Computed values

LiBGeO$_{4}$ (I-4), $\mathrm{Hg_{Li}}$, (001)-oriented, in-plane biaxial strain of -1.2%, 1 of 8 sites doped / PBE+D3(BJ) (remark: doubtful: it includes the strain energy of another functional's geometry) / substitution energy 6.7 eV
(11-20)-oriented Ga$_{2}$AlPAs$_{2}$ surface (P3m1), 5.9 Å slab / PBE (remark: doubtful: it includes the strain energy of another functional's geometry) / surface energy 0.7 J/m²
ordered W$_{0.75}$Mo$_{0.25}$S$_{1.5}$Se$_{0.5}$ (Cm), neutral $\mathrm{S_{Se}}$ (next to 3 W), supercell of 36 atoms / HSE06@PBE / theoretical widest gap near the Fermi level 1.277 eV / theoretical gap between filled and empty levels 1.277 eV
Zn4SSe2Te (P3m1), (11-20) surface, 4.1 Å film / r²SCAN+rVV10 (remark: doubtful: it includes the strain energy of another functional's geometry) / surface energy 0.4 J/m²
RuNiAl$_{2}$ (P4/mmm) / PET-OMat-S (machine-learned potential) / bulk modulus 170 GPa
ordered Hf$_{0.5}$Ti$_{0.5}$SeTe (P2/m), two-dimensional (2D) nanosheet, layer count 1 / PBE+D3(BJ) / cleavage energy 0.5 J/m²
CdMnCl$_{4}$ (P2/m), two-dimensional (2D) nanosheet, 2-layer slab / LDA / ionization energy 6.5 eV
(100)-oriented ordered Ga$_{0.8}$Al$_{0.2}$As surface (Imm2), 6.0 Å slab / r²SCAN / electron affinity 4.8 eV
ordered NbMoSe$_{0.5}$S$_{2.5}$ (Pm) / PET-OMat-S (machine-learned potential) / transverse speed of sound in a polycrystal 3.014 km/s / elastic Debye temperature 380.7 K
ordered Hf$_{0.75}$Zr$_{0.25}$O$_{2}$ (P-4m2), neutral $\mathrm{Zr_{Hf}}$ (site 2 of 2), relative to the pure elements, supercell of 48 atoms / MACE-MPA-0 (machine-learned potential) / formation energy 0.6 eV
Ag2In3 (P-3m1) / r²SCAN / density of states within about 0.2 eV of the Fermi level 0.377 states/eV per atom
ordered ZrSSe$_{0.5}$Te$_{0.5}$ (Pm), two-dimensional (2D) nanosheet, layer count 1 / PBE+D3(BJ) / work function 4.9 eV
Cd2AlGa3S8 (C2) / r²SCAN / electron effective mass 0.25 electron masses
RhGe, (001) film, about 10 Å thick, with Si for the outermost Ge / PBE / work function 4.6 eV
GaAl (C2/m), (100) surface, 9.5 Å film / r²SCAN / work function 4.1 eV
ordered NbSe$_{1.5}$Te$_{0.5}$ (P3m1), neutral $\mathrm{Te_{Se}}$ (site 1 of 3), biaxially strained by +1% in the (0001) plane, cell of 24 atoms / LDA / density of states within about 0.4 eV of the Fermi level 0.674 states/eV per atom
(100)-oriented YNi$_{2}$Ge$_{2}$ surface (I4/mmm), 4.1 Å slab / LDA (remark: doubtful: it includes the strain energy of another functional's geometry) / surface energy 1.8 J/m²
(11-20)-oriented ordered GaP$_{0.5}$As$_{0.5}$ surface (P3m1), 5.9 Å slab / PBE+D3(BJ) / electron affinity 4.4 eV
cubic strontium fluoride (Fm-3m) / PBE / volume 17 Å³ per atom; vs lab value: volume 16.26 Å³/atom (diffraction)
NbW$_{3}$Se$_{8}$ (P-6m2), $\mathrm{I_{Se}}$ (site 2 of 4), 1/24 substitution / r²SCAN+rVV10 / density of states within about 0.4 eV of the Fermi level 0.274 states/eV per atom
BiSbSTe$_{2}$ (R3m), two-dimensional (2D) nanosheet, layer count 1 / PBE+D3(BJ) / mean distance to the nearest neighbour 2.921 Å / height between the outermost atoms 7.248 Å / lattice constant a 4.161 Å
(010)-oriented TaMo$_{5}$ surface (Cmmm), 20.2 Å slab / PBEsol (remark: doubtful: it includes the strain energy of another functional's geometry) / surface energy 3.2 J/m²
(11-20)-oriented ordered In$_{0.5}$Ga$_{0.5}$Sb surface (P3m1), 8.9 Å slab / HSE06 / theoretical smallest direct gap 1.740 eV; vs lab value: bulk In0.5Ga0.5Sb (alloy, F-43m): band gap 0.43 eV
(111)-oriented vacancy-ordered double perovskite rubidium hexachloropalladate surface, 5.7 Å slab / r²SCAN / ionization energy 7.0 eV
Sc4GaN5 (C2/m), (110) surface, 11.9 Å film / PBE / ionization energy 3.5 eV
ordered InAs$_{0.5}$P$_{0.5}$ (Cm) / PET-OMat-S (machine-learned potential) / energy of mixing from InP and InAs in the P63mc structure 7.108 meV/atom
AuAg12In3 (Pmmm), Cd substituting for Ag (site 5 of 5), 8.33% Cd / PBEsol / density of states within about 0.4 eV of the Fermi level 0.288 states/eV per atom
(110)-oriented B2 ruthenium aluminide surface (Pm-3m), 10.6 Å slab / PBEsol / density of states within about 0.2 eV of the Fermi level 0.988 states/eV per atom
LiAlO$_{2}$ (lithium aluminate) (P4$_{1}$2$_{1}$2) / revTPSS (remark: doubtful: it includes the strain energy of another functional's geometry) / formation energy -2.7 eV per atom; vs lab value: formation enthalpy -1190 kJ/mol (298 K, Kubaschewski's thermochemical tables)
ordered W$_{0.5}$Mo$_{0.5}$STe (Cm), two-dimensional (2D) nanosheet, layer count 1 / rev-vdW-DF2 / formation energy -0.5 eV per atom
Na$_{2}$AuAs (Cmcm) / PET-OMat-S (machine-learned potential) / formation energy -0.5 eV per atom
(110)-oriented cubic lanthanum oxyfluoride surface (F-43m), 6.1 Å slab / HSE06@PBE / theoretical smallest direct gap 4.910 eV